CoPt3 (space group Pm-3m) by optB88-vdW → bulk modulus 223 GPa
ordered In₀.₅Ga₀.₅Bi (space group P3m1) by BEEF-vdW → density of states within about 0.2 eV of the Fermi level 0.113 states/eV per atom
Ti-Mo compound TiMo₄ (space group C2/m), +1% (010) biaxial strain by GGA-PBEsol → volume 15.5 Å³ per atom
Fe-Co-In compound FeCo₄In₅ (space group P4/mmm) by PET-OMat-S (machine-learned potential) → volume 15.5 Å³ per atom
Pd12CuSn3 (space group P4/mmm) by MACE-MPA-0 (machine-learned potential) → volume 16.2 Å³ per atom
niobium ruthenium platinum silicide Nb₂RuPt₃Si₄ (space group P4̄m2), under an applied pressure of 15 GPa by r²SCAN → density of states within about 0.2 eV of the Fermi level 0.446 states/eV per atom
KAuCdS2 (space group P2/c) by r²SCAN → calculated band gap 2.40 eV
LaSO (space group Cmce) by vdW-DF → volume 20.7 Å³ per atom; vs expt.: volume 19.43 Å³/atom (diffraction)
yttrium oxide Y₂O₃ (space group Pbca), cell parameters taken from In₂O₃ by DD-RSH-CAM → calculated band gap 7.82 eV; vs expt.: unstrained Y2O3 (cubic, Ia-3): band gap 5.6 eV
SOBr₂ (space group P2₁/m) by MACE-MPA-0+D3(BJ) (machine-learned potential) → bulk modulus 11 GPa
rubidium rhodium sulfide RbRhS₂ (space group R3m) by GGA-PBEsol → electron effective mass 0.42 electron masses
TiGeO₄ (space group I4̄) by HSE → volume 21.4 Å³ per atom
C₄H₁₂F₄O₂S₂Pb₂ (space group P1̄), under an applied pressure of 4.5 GPa by PBEsol0 → calculated band gap 5.74 eV
barium bismuth bromide Ba₂BiBr (space group R3̄m), cell parameters taken from Ba₂BiI by GGA-PBEsol → shear modulus (Hill average) 9.10 GPa, Young's modulus (Hill average) 22.73 GPa, elastic constant C11 32.62 GPa, elastic constant C12 11.41 GPa, elastic constant C13 8.40 GPa
calcium ruthenium lead oxide CaRuPb₂O₆ (space group R3̄), ordered R3̄ structure with 57% unlike-atom pairs by HSE → magnetic moment 0.20 μB per atom
Ag₂BiSbS₂Cl₄ (space group Amm2) by r²SCAN (remark: doubtful: it includes the strain energy of another functional's geometry) → formation energy -0.70 eV per atom
CdSnO3 (space group R-3), R-3 order with 62% unlike pairs by HISS (remark: doubtful: it includes the strain energy of another functional's geometry) → energy relative to the R-3 order with 25% unlike pairs 157.4 meV/atom
magnesium titanium sulfide MgTiS₃ (space group C2/c) by MACE-MPA-0 (machine-learned potential) → lowest optical phonon at the zone centre (negative if imaginary) 62.49 cm⁻¹
iron aluminum sulfide Fe₂AlS₂ (space group I4/mmm) by r²SCAN → density 4.187 g/cm³, mean distance to the nearest neighbour 2.362 Å, lattice constant a 3.615 Å, lattice constant c 12.31 Å, mean distance from the Al site to its 20 nearest neighbours 3.425 Å
Sc₆Zr₃SO₂ (space group C2/m) by r²SCAN → lattice constant a 8.243 Å, lattice constant b 9.315 Å, lattice constant c 5.963 Å, density 4.413 g/cm³, mean distance to the nearest neighbour 2.267 Å, β of the conventional cell 93.13 °
scandium selenide Sc₂Se₃ (space group Fddd), uniaxially strained by +1.5% along [001] by r²SCAN (remark: doubtful) → electron effective mass 0.45 electron masses
Sr-Ni-Ga compound SrNiGa₆ (space group P4/mmm) by optB88-vdW → density of states within about 0.2 eV of the Fermi level 0.341 states/eV per atom
Y-Fe-Ag-Au compound Y₆Fe₄AgAu (space group I4/mmm) by r²SCAN (remark: doubtful: it relaxed to a cell whose proportions differ from the given one's by over 8%) → density of states within about 0.4 eV of the Fermi level 0.878 states/eV per atom, spin polarisation near the Fermi level -27.25 %, shear modulus (Hill average) 31.62 GPa, Young's modulus (Hill average) 81.80 GPa, elastic constant C11 113.7 GPa, elastic constant C12 41.06 GPa
U-Pd-Al compound UPdAl (space group P6̄2m) by optB88-vdW+SOC → magnetic moment 0.61 μB per atom
NaBaCoH6 (space group F-43m), +1.12% shear strain between [110] and [001] by HSE → calculated smallest direct gap 4.428 eV, energy relative to the unstrained cell 0.058 meV/atom, shear stress 0.142 GPa
Ga₄NP₂As (space group P3m1), ordered P3m1 structure with 40% unlike-atom pairs by r²SCAN → volume 18.6 Å³ per atom
C₄H₉N₅ (space group C2/c), -1% (001) biaxial strain by optB88-vdW → hole mass (harmonic mean over directions) 3.528 m_e, energy relative to the unstrained cell 0.229 meV/atom, mean in-plane stress, positive in tension -0.452 GPa
lead tin zinc selenide Pb₅SnZnSe₇ (space group R3m) by r²SCAN → calculated smallest direct gap 0.735 eV
SnCd₂STe₂ (space group C2/m) by MACE-MPA-0 (machine-learned potential) → formation energy -0.34 eV per atom
Fe-Pt compound FePt₃ (space group I4/mmm), +0.75% (001) biaxial strain by EAM (force field) → energy relative to the unstrained cell 1.111 meV/atom, mean in-plane stress, positive in tension 1.687 GPa
Pd-Ag-Zn-Cd compound PdAgZnCd (space group F4̄3m) by GGA-PBEsol → bulk modulus 127 GPa
Sc4ZrFe5 (space group P4/mmm) by GGA-PBEsol → bulk modulus 126 GPa